| formula | space group | case | functional | remark | result | experimental value |
|---|---|---|---|---|---|---|
| permingeatite (Cu₃SbSe₄) | - | Pt-for-Sb substitution (Pt_Sb), 1 in 4 | GGA-PBEsol | - | energy of substitution 0.47 eV | - |
| AgCl | R3m | - | GGA-PBEsol | - | atomic volume 25.5 Å³ per atom | AgCl (Fm-3m): volume 21.33 Å³/atom (diffraction) |
| rhombohedral NiAgCu₅ | R3m | - | MACE-MPA-0 (machine-learned potential) | - | G_VRH 46.85 GPa; Hill-averaged Young's modulus 125.3 GPa; elastic stiffness c11 215.7 GPa; elastic stiffness c12 101.5 GPa; elastic stiffness c13 77.27 GPa; elastic stiffness c33 216.5 GPa | - |
| orthorhombic TaNbPd₁₀Ag₄ | Cmmm | - | HSE | - | computed bandgap 0.00 eV | - |
| tetragonal RhCu | I4₁/amd | (110) surface, 11.7 Å film | DFT-LDA | - | density of states within about 0.2 eV of the Fermi energy 1.371 states/eV per atom | - |
| orthorhombic Ru₂PtCuAl₂ | Cmmm | (100) surface, 8.3 Å film | WC | doubtful: it includes the strain energy of another functional's geometry | surface energy σ 2.32 J/m^2 | - |
| triclinic V₂Mo₁₃ | P-1 | (100) surface, 10.2 Å film | GGA-PBEsol | - | surface energy σ 3.49 J/m^2 | - |
| orthorhombic CdSiN₂ | Pna2₁ | - | GGA-PBEsol | - | E_f -0.67 eV atom⁻¹ | - |
| orthorhombic TeSe | P2₁2₁2₁ | (010) surface, 9.9 Å film | GGA-PBEsol | - | surface energy σ 0.21 J/m^2 | - |
| V₃Ga₂ | - | (100) slab, about 10 Å thick, with In for the outermost Ga | GGA-PBEsol | - | computed bandgap 0.00 eV | - |
| Zr6In2N | Fm-3m | (111) surface, 10.3 Å film | HSE | - | density of states within about 0.2 eV of the Fermi energy 1.000 states/eV per atom | - |
| ScTa2Ga4 | I4/mmm | (101) surface, 8.4 Å film | r²SCAN | - | density of states within about 0.2 eV of the Fermi energy 0.604 states/eV per atom | - |
| Sc3Pt4In | R-3m | (10-10) surface, 5.3 Å film | GGA-PBEsol | - | work function 3.76 eV | - |
| MgTaRh2 | P4/mmm | (110) surface, 4.3 Å film | r²SCAN | - | density of states within about 0.2 eV of the Fermi energy 0.759 states/eV per atom | - |
| orthorhombic LaCuIn₂ | Cmcm | - | r2SCAN+SOC | - | atomic volume 23.6 Å³ per atom | - |
| tetragonal RuPtNi₂Al₄ | P4mm | (110) surface, 4.2 Å film | r²SCAN | - | surface energy σ 1.83 J/m^2 | - |
| cubic LaCu₃O₄ | Pm-3n | Zn-for-Cu substitution (Zn_Cu), 1 in 12 | GGA-PBEsol | - | energy of substitution -0.87 eV | - |
| monoclinic Ba₃Al₂GeSi | C2/c | - | r²SCAN | - | density of states within about 0.4 eV of the Fermi energy 0.416 states/eV per atom | - |
| rhombohedral BaPb₂C₂O₆F₂ | R-3m | 2D form, 1 layer | r2SCAN+rVV10 | - | mean nearest-neighbour (NN) spacing 1.678 Å; z_max − z_min of the atomic positions 5.547 Å; a 5.094 Å | - |
| hexagonal Sr₂Zn₂HgAl | P-6m2 | - | r²SCAN | - | E_f -0.34 eV atom⁻¹ | - |
| orthorhombic Pb₂Sn₂Se₃Te | Pmm2 | - | PET-OMat-S (machine-learned potential) | - | atomic volume 30.4 Å³ per atom | - |
| Fe2Pd8Sb | C2/m | - | GGA-PBEsol | - | net magnetization 0.70 μB per atom | - |
| trigonal Y₃C₂ | P-3m1 | (11-20) surface, 7.2 Å film | SG4 | - | electron affinity χ 2.18 eV | - |
| orthorhombic Ti₄O | Pmmm | neutral vacant O site (Va_O) (site 1 of 3), 30-atom cell | HSEsol | doubtful: the average over energy may be far from the value at the Fermi level itself, and can even change the other way | density of states within about 0.4 eV of the Fermi energy 0.499 states/eV per atom | - |
| Pb₂O₃ (lead sesquioxide) | - | (001) slab, about 9 Å thick, with Ge for the outermost Pb | HISS | - | computed bandgap 0.55 eV | - |
| tetragonal Zr₂Si (dizirconium silicide) | I4/mmm | - | GGA-PBEsol | - | density of states within about 0.2 eV of the Fermi energy 0.553 states/eV per atom | - |
| tetragonal Co₅GeSi₄ | P4/m | (110) surface, 9.1 Å film | HSE | - | work function 4.32 eV | - |
| Mo2AsS2 | P-1 | neutral As vacancy, 30-atom cell, from the pure elements | HSE | doubtful: it includes the strain energy of another functional's geometry | formation energy E_f 1.83 eV | - |
| MgLa2Al | Fm-3m | (110) surface, 5.4 Å film | SevenNet-l3i5 (machine-learned potential) | - | surface energy σ 0.50 J/m^2 | - |
| tetragonal BaMgPt₂Al | I-4m2 | (100) surface, 8.6 Å film | DFT-LDA | - | work function 2.96 eV | - |
| rhombohedral Pb₂AsI | R3m | neutral As self-interstitial (Asᵢ), 28-atom cell | r²SCAN | - | largest displacement of a host atom 1.353 Å | - |
| hexagonal Mg₃Ru₃Ga₂B | P-62m | neutral Mg on the Ru site (Mg_Ru), 27-atom cell | rev-vdW-DF2 | - | density of states within about 0.4 eV of the Fermi energy 0.382 states/eV per atom | - |